DFT results

Within PBEsol, CaFeCoP₂ [I4̄m2, tetragonal] is found to have a V/N of 13.6 Å³ per atom. Sr₄GeTeI₂ [P2/m, monoclinic] (-1.5% uniaxial strain along [100]) was studied in PBEsol, where its V/N equals 36.8 Å³ per atom. Nb₃AsN [Pm3̄m, cubic] was studied in PBEsol, where its V/N equals 14.6 Å³ per atom. AuAlO₂ [Pna2₁, orthorhombic] was studied in HSE06, where its V/N equals 13.9 Å³ per atom. ZrTiNbAu [Cmm2, orthorhombic] was studied in PBEsol, where its V/N equals 18.0 Å³ per atom. Within HSE06, Hg4Se3Te [R3m] (-2.4% biaxial strain in the (11-20) plane) is found to have a V/N of 30.1 Å³ per atom. Ta₅Mo₃ [Im3̄m, cubic] was studied in LDA, where its V/N equals 16.3 Å³ per atom. Within SOGGA, ScS [P-6m2] is found to have a V/N of 17.3 Å³ per atom. As measured, ScS (Fm-3m) has a volume of 17.23 Å³/atom (diffraction).